Simulation summary

formula, space group, case, functional, magnetic moment [μB/atom], experiment
PdCrO4(100) surface, No. 65, 9.4 Å thick film, TM, 0.21, -
L10 CoPt, -, -, BLYP, 1.10, net moment 1.2 μB/atom
La3CrAl3Ge2(10-10) surface, No. 189, 18.6 Å thick film, hybrid DFT (HSE06), 0.40, -
SnIrPtO6, No. 8, -, TASK, 0.11, -
RbCrSe2(11-20) surface, No. 164, 7.6 Å thick film, mBEEF, 0.75, -
UNI, No. 129, "2D sheet, 2-layer stack", r2SCAN+D3(BJ), 0.67, -
PuRu2Si2, I4/mmm, "(100) surface, 6.1 Å film", DFT (PBEsol), 1.03, -
Co4NiCu2(11-20) surface, No. 166, 6.2 Å thick film, DFT (r2SCAN), 1.12, -
Rh4CoAl5(110) surface, No. 123, 8.3 Å thick film, DFT (PBEsol), 0.02, -
TaTi2O6, P42/mnm, -, r2SCAN+D3(BJ)-ATM, 0.11, -
MnCo2Al(110) surface, No. 225, 4.0 Å thick film, DFT (r2SCAN), 1.63, -
PuTe, Fm-3m, "(110) surface, 10.9 Å film", DFT (PBEsol), 2.94, -